We ran r2SCAN on LaCoO<sub>3</sub> (space group Imma, orthorhombic) (without spin polarization) and found that its formation energy is -2.54 eV per atom. Experiment gives LaCoO3 (R-3c) a formation enthalpy of -1232 kJ/mol, or -2.554 eV/atom (powder, 298.15 K, acid solution calorimetry).
When Fe<sub>2</sub>Co<sub>2</sub>Si (space group R-3m, rhombohedral) is calculated with r2SCAN, the formation energy is -0.29 eV per atom.
When TlBiHgTe<sub>3</sub> (space group Cmcm, orthorhombic) is calculated with r2SCAN+rVV10, the net magnetization is 0.00 μB/atom.
When V<sub>7</sub>O<sub>8</sub> (space group Amm2, orthorhombic) is calculated with r2SCAN+U, the net magnetization is 0.00 μB/atom.
We ran r2SCAN on HfOsIr (space group Pnma) and found that its ρ is 19.33 g cm⁻³, its cohesive energy E<sub>c</sub> is 7.73 eV per atom and its DOS at the Fermi level is 0.71 per eV per atom.
When RbNdBeO<sub>3</sub> (space group P6<sub>3</sub>/mmc, hexagonal) is calculated with the Hubbard-I limit (on PBEsol, with multiplets scaled to measurement), the valency of the f-element ion within the Hubbard-I approximation is 3 and the valence-band-to-f charge-transfer energy in the Hubbard-I approximation is 5.1 eV.
We ran HSE06 on La<sub>2</sub>Cm<sub>4</sub>O<sub>9</sub> (space group P31m, trigonal) and found that its theoretical direct gap E<sub>g</sub>^dir is 4.77 eV.
We ran r2SCAN+U on MnFeF<sub>8</sub> (space group C2/m, monoclinic) (element: Li) and found that its theoretical electronic band gap with the voids filled by Li atoms is 2.21 eV.
We ran HSE06 on LaGaTeO6 (space group P312) and found that its formation energy is -2.11 eV per atom.
When BaNi<sub>2</sub>TeO<sub>8</sub> (space group C2/m, monoclinic) (without spin polarization) is calculated with r2SCAN+U, the theoretical band gap is 0.00 eV.
We ran r2SCAN+rVV10 on NaAlSe<sub>2</sub> (space group I4/mcm, tetragonal) and found that its formation energy is -1.20 eV per atom.
When K<sub>2</sub>PoO<sub>3</sub> (space group P6<sub>3</sub>, hexagonal) is calculated with r2SCAN, the net magnetization is 0.00 μB/atom.